cubic Sc (scandium) (Fm-3m) | PBEsol | unit-cell parameter a 4.552 Å; vs measured: a = 4.541 Å (diffraction)
tetragonal Sc$_{4}$InN$_{5}$ (I4/mmm) | PBE | B$_{0}$ 189 GPa
monoclinic Zr$_{2}$Ti$_{3}$ (Cm), neutral Ti vacancy defect (site 4 of 6), Ti-rich case, periodic cell with 30 atoms | MACE-MPA-0 (machine-learned potential) | formation energy 1.91 eV
rhombohedral Mg$_{5}$Ge (R32) | SCAN (remark: doubtful) | density of states within about 0.4 eV of the Fermi energy 0.449 states/eV per atom
cubic Na$_{4}$HF$_{3}$ (Pm-3m) | PBEsol | G$_{H}$ 28.68 GPa | VRH Young's modulus 70.25 GPa | excess enthalpy over a mechanical mixture of Fm-3m NaF and Fm-3m NaH 3.896 meV/atom | ν (Hill average) 0.225 | longitudinal sound velocity v$_{l}$ (polycrystalline) 5.727 km/s | shear sound speed (polycrystalline) 3.412 km/s
(111)-oriented face-centered cubic palladium surface, d$_{slab}$ = 6.8 Å | PBE | surface formation energy 1.38 J/m^2; vs measured: Pd (fcc, Fm-3m): mean surface energy = 2.1 J/m²
CrTaTe4 (Pmn21), 2D slab, 2 monolayers | r2SCAN+rVV10 | work function φ 4.77 eV
hexagonal LaCl3 (P63/m), (0001) surface, 8.7 Å film | PW91 | valence band maximum below the vacuum level 7.18 eV
MgZnO2 (C2/m), (010) surface, 7.6 Å film | PBE | surface formation energy 1.72 J/m^2
orthorhombic Mg$_{3}$SeTe$_{2}$ (Imm2), Zn replacing Mg (next to 1 Se and 3 Te), site fraction 1/15 | PBE (remark: doubtful: it includes the strain energy of another functional's geometry) | substitution energy E$_{sub}$ 0.98 eV
(110)-oriented tetragonal CdCu$_{2}$ surface (I4/mmm), d$_{slab}$ = 6.5 Å | PBE | avg. NN distance r$_{NN}$ 2.569 Å | extent of the slab's atomic coordinates along the surface normal 4.719 Å | shortest interatomic distance d$_{min}$ 2.469 Å
(100)-oriented orthorhombic Zn$_{5}$S$_{2}$Se$_{2}$Te surface (Imm2), d$_{slab}$ = 8.0 Å | HSE03 | calculated band gap 2.30 eV
β-Ti$_{3}$Au (Pm-3n), Li replacing Au, site fraction 1/8 | PET-OMat-S (machine-learned potential) | substitution energy E$_{sub}$ 2.75 eV
MoSeS (molybdenum sulfide selenide), free-standing 2D crystal | GFN1-xTB (tight binding) (remark: doubtful: the cell and its end members may not have kept one structure) | E$_{mix}$ (reference: MoS$_{2}$ and MoSe$_{2}$ sheets of the same type) -12.23 meV/atom
TaMoS2Se2 (P-6m2), P substituting for S, under -3% of biaxial strain in the (0001) plane (on the ordered crystal's own axes), 1 in 8 | rev-vdW-DF2 (remark: doubtful) | density of states within about 0.4 eV of the Fermi energy 0.545 states/eV per atom
orthorhombic CaMgCo$_{4}$O$_{8}$ (Amm2) | PW91 (remark: doubtful: it includes the strain energy of another functional's geometry) | excess enthalpy over a mechanical mixture of Cmcm CaCo$_{2}$O$_{4}$ and Cmcm MgCo$_{2}$O$_{4}$ 7.088 meV/atom
hexagonal InGaSSe (P-6m2) | r2SCAN+rVV10 | calculated largest energy gap near the Fermi level 0.973 eV | calculated energy gap between occupied and unoccupied states 0.973 eV
anatase-type ZrO2 (I41/amd), (110) surface, 4.2 Å film | PBEsol | surface formation energy 1.79 J/m^2; vs measured: ZrO2 (amorphous): mean surface energy = 0.7 J/m² (surface enthalpy, derived from calorimetric data)
monoclinic PdNiSi$_{2}$ (P2$_{1}$/m) | PBE | density of states within about 0.2 eV of the Fermi energy 0.311 states/eV per atom
In (I4/mmm), (001) surface, 6.7 Å film | r²SCAN (remark: doubtful) | density of states within about 0.2 eV of the Fermi energy 0.409 states/eV per atom
FeNi2Zn (Pmmm) | MACE-MPA-0 (machine-learned potential) | ΔH$_{f}$ -0.11 eV atom⁻¹
tetragonal La$_{8}$Sn$_{5}$Pb (I-4) | MACE-MPA-0 (machine-learned potential) | ΔH$_{f}$ -0.76 eV atom⁻¹
tetragonal MgAl$_{2}$S$_{2}$Se$_{2}$ (I4$_{1}$md), neutral Al self-interstitial, periodic cell with 28 atoms | PBEsol | calculated largest energy gap near the Fermi level 0.287 eV | calculated energy gap between occupied and unoccupied states 0.000 eV
WMoSe4 (C2/m), sheet, 2 layers | optB88-vdW | calculated band gap 1.16 eV; vs measured: Mo0.5W0.5Se2 (monolayer, P63/mmc): optical gap = 1.57 eV (monolayer, 300 K, photoluminescence)
monoclinic Zr$_{4}$Ti$_{2}$NbMoSi$_{8}$ (Cm) | PET-MAD-S 1.6 (machine-learned potential) | B$_{0}$ 151 GPa
(100)-oriented orthorhombic Li$_{2}$AgSb surface (Cmcm), d$_{slab}$ = 12.1 Å | PBE | surface formation energy 0.38 J/m^2
Ga4AlAs4Sb (Cm), (010) surface, 4.1 Å film | PBE | electron affinity (EA) 3.47 eV
Fe3Ni2 (R-3m) | PET-OMat-S (machine-learned potential) | ΔH$_{f}$ 0.05 eV atom⁻¹
(010)-oriented monoclinic Al$_{3}$PAsSb surface (Cm), d$_{slab}$ = 8.2 Å | LDA | valence band maximum below the vacuum level 5.50 eV
In2Sb2TeSe5, sheet | PBE (remark: doubtful) | valence band maximum below the vacuum level 5.32 eV
YCl3 (C2/m), sheet, 2 layers | PBE | electron affinity (EA) 3.46 eV
(111)-oriented pyrite-type platinum diantimonide surface (Pa-3), d$_{slab}$ = 11.2 Å | LDA (remark: doubtful: the cells may differ in a second way, such as a distortion that only some of them made, so their differences needn't come from the stated change) | work function φ 4.70 eV